{"formula": "delta′-Ti2N", "case": "(100) surface, 4.1 Å film", "xc": "AM05", "density of states within about 0.2 eV of the Fermi level [states/eV per atom]": 0.556}
{"formula": "La3AgSiS7", "sg": "P63", "xc": "SCAN", "volume [Å³ per atom]": 23.0, "observed": "volume = 22.67 Å³/atom (293 K, diffraction)"}
{"formula": "Bi2Te3", "sg": "R-3m", "case": "nanosheet, 3 layers", "xc": "rev-vdW-DF2", "ionization energy [eV]": 5.09, "observed": "Bi2Te3 (R-3m): ionisation energy = 5.3 eV (photoemission threshold)"}
{"formula": "GeTiO3", "sg": "R-3", "case": "sheet, 2 layers", "xc": "HSE", "ionization energy [eV]": 5.86}
{"formula": "ordered NiSe0.5S0.5", "sg": "P-6m2", "case": "(11-20) surface, 3.6 Å film", "xc": "GGA-PBE", "work function [eV]": 4.84}
{"formula": "SrPbPI", "sg": "R3m", "xc": "rev-vdW-DF2", "calculated smallest direct gap [eV]": 1.612}
{"formula": "GeGaSbTe4", "sg": "R3m", "case": "nanosheet, 1 layer", "xc": "rev-vdW-DF2", "density of states within about 0.2 eV of the Fermi level [states/eV per atom]": 0.434}
{"formula": "WMoS2Se2", "sg": "P-6m2", "xc": "SevenNet-0+D3(BJ) (machine-learned potential)", "bulk modulus [GPa]": 59}